DFT results

Within HSE06+D3, Hf2TiS6 [P-3m1] (-1% biaxial strain in the (0001) plane) is found to have a lattice strain perpendicular to the (0001) planes of 0.297 %.
MgAgInSn [P3m1] was studied in PBEsol, where its mean atomic volume equals 24.0 Å^3/atom.
Within rVV10, MgGaAlSeS2Te [P1] is found to have a mean atomic volume of 26.0 Å^3/atom.
Within LC-ωPBE, ZrRu2Si [Fm-3m] (-2% uniaxial strain along [001]) is found to have a calculated lowest direct band-gap energy E_dir of 4.906 eV.
Within r2SCAN, CaScLi2Ga2 [P-3m1] (+4.5% biaxial strain in the (0001) plane) (remark: without LO-TO splitting) is found to have a highest phonon wavenumber at q = 0 (without LO–TO splitting) of 351 cm⁻¹.
Within PET-MAD-S 1.6 (machine-learned potential), BaPtGa [P-6m2] is found to have a mean atomic volume of 26.6 Å^3/atom.
Within HSE06, AgSbTe2 [Pnma] is found to have a calculated band gap E_g of 1.18 eV. Measurements on AgSbTe2 (alloy, Fm-3m) find a band gap of 0.3 eV (optical reflectance).
Within OFR2, HfZrCN [R3m] is found to have a mean atomic volume of 12.2 Å^3/atom.
Ba2TiSnO6 [Fm-3m] was studied in HSE06, where its calculated band gap E_g equals 4.56 eV.
Within PET-OMat-S (machine-learned potential), Zr3TiO [Pm-3m] is found to have a minimum optical phonon frequency ω_min at the Γ point (imaginary modes negative) of 145.4 cm⁻¹.
AgAl3As2Se2 [P-4m2] was studied in PBEsol (remark: doubtful), where its low-frequency dielectric constant equals 10.5.
CsRbCd2Sb2 [P4mm] was studied in r2SCAN, where its mean atomic volume equals 36.1 Å^3/atom.
Within PET-MAD-S 1.6+D3(BJ) (machine-learned potential), I4BrF3 [Imm2] is found to have an E_form of -0.79 eV atom⁻¹.
Within LDA, Hf2Au3Rh [P4mm] is found to have an E_form of -0.74 eV atom⁻¹.
Within HSE06, SmBi2O4Cl [P4/mmm] is found to have a calculated band gap E_g of 0.00 eV.
KRb3Ag2Sb2 [Pm] was studied in PBEsol, where its mean atomic volume equals 35.7 Å^3/atom.
FeCu4S4 [I-42m] (+3% uniaxial strain along [001]) was studied in PBEsol, where its net magnetic moment μ equals 0.44 Bohr magnetons per atom.
Y2SbSe [P4/mmm] was studied in HSE06, where its density of states N(E) averaged over approximately E_F ± 0.2 eV equals 0.298 states/eV per atom, its average v_F equals 8.349 10⁵ m/s, its modulus of rigidity (Hill average) equals 44.65 GPa, its Hill-averaged Young's modulus equals 111.1 GPa, its elastic stiffness constant C11 equals 127.3 GPa and its elastic stiffness constant C12 equals 68.48 GPa.
Within HSE06, Ti3VC3N [R3m] is found to have a calculated band gap E_g of 0.00 eV.
GaB2P3 [P3m1] was studied in B3PW91, where its calculated lowest direct band-gap energy E_dir equals 2.507 eV.
Within HSE06, Cu2Ga2Se3Te [C2] (+3.6% shear strain between [100] and [010]) is found to have a calculated lowest direct band-gap energy E_dir of 1.255 eV, an energy relative to the unstrained structure of 3.835 meV/atom and a stress in shear of 1.452 GPa.
Within r2SCAN, Cd3Hg3S2Se4 [P1] is found to have a mass density of 6.526 g/cm3, an average nearest-neighbor distance ⟨d_NN⟩ of 2.591 Å, a length of lattice vector a of 7.431 Å, a cell length b of 7.435 Å, a unit-cell parameter c of 7.436 Å and a mean Cd–neighbor distance (4 nearest neighbors) of 2.613 Å.
LiIn2SbS2 [I-4m2] (on the lattice of LiIn2AsS2) was studied in r2SCAN, where its calculated lowest direct band-gap energy E_dir equals 0.414 eV.
B4N3As [P3m1] (+2.4% biaxial strain in the (0001) plane) was studied in GFN1-xTB (tight binding), where its energy relative to the unstrained structure equals 17.63 meV/atom and its half-trace of the in-plane stress tensor (compression negative) equals 14.64 GPa.